{"compound": "Ta8Pt", "space_group": "I4/mmm", "method": "SCAN+rVV10", "density of states within about 0.2 eV of the Fermi level [states/eV per atom]": 0.683}
{"compound": "Mn4Co5", "space_group": "I4/mmm", "system": "+2.4% uniaxial strain along [100]", "method": "DFT (PBEsol)", "density of states within about 0.2 eV of the Fermi level [states/eV per atom]": 1.374, "spin polarisation near the Fermi level [%]": 19.61, "largest spin moment on one atom [μB]": 2.353, "energy relative to the unstrained cell [meV/atom]": 2.702, "uniaxial stress, positive in tension [GPa]": 3.281}
{"compound": "SrIrNi", "space_group": "Imma", "system": "uniaxial strain ∥ [100]: +0.8%", "method": "DFT (r2SCAN)", "density of states within about 0.2 eV of the Fermi level [states/eV per atom]": 0.701, "energy relative to the unstrained cell [meV/atom]": 0.616, "uniaxial stress, positive in tension [GPa]": 1.036}
{"compound": "Ce2RhGe", "space_group": "P21/m", "method": "DFT (PBEsol)", "density of states within about 0.2 eV of the Fermi level [states/eV per atom]": 2.410, "spin polarisation near the Fermi level [%]": 23.57, "largest spin moment on one atom [μB]": 0.249}
{"compound": "Zr4HfSiN2", "space_group": "P-6m2", "method": "DFT (PBEsol)", "density of states within about 0.2 eV of the Fermi level [states/eV per atom]": 0.569, "shear modulus (Hill average) [GPa]": 74.38, "Young's modulus (Hill average) [GPa]": 192.6, "elastic constant C11 [GPa]": 255.5, "elastic constant C12 [GPa]": 110.3, "elastic constant C13 [GPa]": 97.94}
{"compound": "BaCdPt", "space_group": "P4/nmm", "system": "+2.4% biaxial strain in (001), no Poisson relaxation", "method": "DFT (PBEsol)", "density of states within about 0.2 eV of the Fermi level [states/eV per atom]": 0.318, "energy relative to the unstrained cell [meV/atom]": 8.833, "mean in-plane stress, positive in tension [GPa]": 2.213}
{"compound": "FeB", "space_group": "Cmcm", "system": "+1% uniaxial strain along [010]", "method": "DFT (PBEsol)", "density of states within about 0.2 eV of the Fermi level [states/eV per atom]": 0.812, "mean Fermi velocity [10⁵ m/s]": 2.530, "spin polarisation near the Fermi level [%]": -51.65, "largest spin moment on one atom [μB]": 1.214, "magnetocrystalline anisotropy (positive for an easy axis) [meV/atom]": 0.028, "magnetocrystalline anisotropy per volume (positive for an easy axis) [MJ/m³]": 0.586, "expt.": "unstrained FeB (Pnma): ordered moment 1.1 μB (for Fe, 4 K, magnetisation), magnetic anisotropy constant 0.4 MJ/m³ (an effective constant for the orthorhombic crystal, at room temperature)"}
{"compound": "Hf₂GaC", "space_group": "R3m", "system": "pressurized to 8 GPa", "method": "WC", "remark": "doubtful: the average over energy may be far from the value at the Fermi level itself, and can even change the other way", "density of states within about 0.2 eV of the Fermi level [states/eV per atom]": 0.282}
{"compound": "LiHf₂Cl₆", "space_group": "P3̄1m", "method": "v2-sregTM", "density of states within about 0.2 eV of the Fermi level [states/eV per atom]": 0.808}
{"compound": "Lu₄CGa₂", "space_group": "I4/mmm", "method": "vdW-DF-cx", "density of states within about 0.2 eV of the Fermi level [states/eV per atom]": 0.285}
{"compound": "ScPt₅In₂", "space_group": "I4/mmm", "system": "biaxially strained by -0.75% in the (001) plane", "method": "DFT (LDA)", "density of states within about 0.2 eV of the Fermi level [states/eV per atom]": 0.295}
{"compound": "NiAg2CuIn2", "space_group": "P3m1", "system": "-3% biaxial strain in the (0001) plane", "method": "OFR2", "density of states within about 0.2 eV of the Fermi level [states/eV per atom]": 0.298}